Calculated properties

## GaAlNP (P3m1), (11-20) surface, 3.5 Å film
PET-OMat-S+D3(BJ) (machine-learned potential) results
γ$_{surf}$: 0.6 J/m^2

## Sn3GeO8 (Immm), Ga substituting for Sn (site 2 of 2), 1 in 6
LDA results
remark: doubtful
net spin magnetisation per cell: 0.151 μB
largest local spin magnetic moment μ$_{spin}$: 0.023 μB

## HfS$_{16}$Sn$_4$Zr$_3$ (P2/m, No. 10)
r²SCAN results
hole effective mass (harmonic mean over directions): 0.732 m₀
ZrSnS$_4$–HfSnS$_4$ mixing energy (Imma endmembers as reference): 0.120 meV/atom

## Fe3Co2Ni (P4/mmm), (110) surface, 4.1 Å film
PBE results
electronic density of states near the Fermi level (within about 0.2 eV): 0.698 states/eV per atom
largest local spin magnetic moment μ$_{spin}$: 2.928 μB

## AuInSe$_2$ (R3m, No. 160), atomically thin sheet, 1 monolayer
PBE+D3(BJ) results
remark: doubtful: the k-points may have missed a band edge, or a crossing of bands
ionization potential: 4.5 eV

## corundum-type In2O3 (R-3c), (0001) surface, 9.7 Å film
PBE+D3(BJ) results
ionization potential: 6.5 eV
experiment: In2O3 (Ia-3): ionisation energy = 8.15 eV

## Mo2SSe3 (P2/m), sheet, 1 layer
r2SCAN+D3(BJ) results
E$_{form}$: -0.7 eV atom⁻¹

## C$_3$Ta$_2$Ti (Immm, No. 71), (001) surface, t$_{film}$ = 9.4 Å
r²SCAN results
electronic density of states near the Fermi level (within about 0.2 eV): 0.320 states/eV per atom

## MoSSeTe$_2$W (Pmn2$_1$, No. 31)
PBE+D3(BJ) results
hole effective mass (harmonic mean over directions): 1.116 m₀
WMoSSe$_3$–WMoSTe$_3$ mixing energy (Pmn21 endmembers as reference): -17.08 meV/atom

## testibiopalladite (PdSbTe)
r²SCAN results
D$_{calc}$: 8.185 g/cc
average distance from each atom to its closest neighbor: 2.730 Å
cell length a: 6.609 Å
mean bond length at the Te site for 4-fold coordination: 2.795 Å
experiment: a = 6.536 Å (diffraction)

## Al$_4$TaTi (Amm2, No. 38), Ge at the Al position (Ge$_{Al}$) (site 3 of 4), on 1 of 24 sublattice sites
PBE results
cell length a: 3.990 Å
b lattice parameter: 3.922 Å
cell length c: 12.31 Å
mean dopant-site bond length (CN = 12): 2.862 Å
atomic volume change ΔΩ/Ω$_0$: -0.024 %

## InLiO$_2$ (R$\bar{3}$m, No. 166)
LDA results
remark: doubtful: it includes the strain energy of another functional's geometry
E$_{form}$: -2.0 eV atom⁻¹